alpha-Ti (P6$_{3}$/mmc), (0001) plane strained biaxially by -2.4% by PBEsol (remark: without LO-TO splitting) → top zone-centre optical mode 207 1/cm
zircon-type LuPO$_{4}$ by PET-OMAD-S (machine-learned potential) (remark: without LO-TO splitting) → top zone-centre optical mode 1015 1/cm [lab value: highest zone-centre phonon = 1069 cm⁻¹ (single crystal, polarized micro-Raman at room temperature)]
BaTe$_{3}$ (P-42$_{1}$m) by PBEsol (remark: without LO-TO splitting) → top zone-centre optical mode 145 1/cm
B2 RhAl (Pm-3m) by LDA (remark: without LO-TO splitting) → top zone-centre optical mode 294 1/cm
HfSnS$_{4}$ (I-4) by PET-OMAD-S (machine-learned potential) (remark: without LO-TO splitting) → top zone-centre optical mode 375 1/cm
Mo$_{3}$TiN$_{4}$ (Pm-3m) by r²SCAN (remark: without LO-TO splitting) → top zone-centre optical mode 445 1/cm
GaBP$_{2}$ (P3m1) by PET-OMat-S (machine-learned potential) (remark: without LO-TO splitting) → top zone-centre optical mode 685 1/cm
Ti3NbN4 (Pm-3m) by GFN1-xTB (tight binding) (remark: without LO-TO splitting) → top zone-centre optical mode 496 1/cm